formula & space group & theory & remark & result & lab value \\
\hline
PrLuSe₃ & Cmcm & DFT-PBEsol & - & V/N 25.4 Å^3/atom & volume 25.67 Å³/atom (193 K, diffraction) \\
CsBi₃Se₅ & Pnma & DFT-r2SCAN & - & computed minimum direct band gap 1.40 eV & - \\
NaIn(TeO3)2 & Pbca & vdW-DF-cx & - & ΔHf -1.39 eV atom⁻¹ & - \\
double perovskite cesium sodium iron chloride & Fm3̄m & r2SCAN+rVV10 & without LO-TO splitting & highest-frequency Γ mode without LO–TO splitting 295 cm-1 & highest zone-centre phonon 299.7 cm⁻¹ (single crystal, 110 K, polarised Raman scattering) \\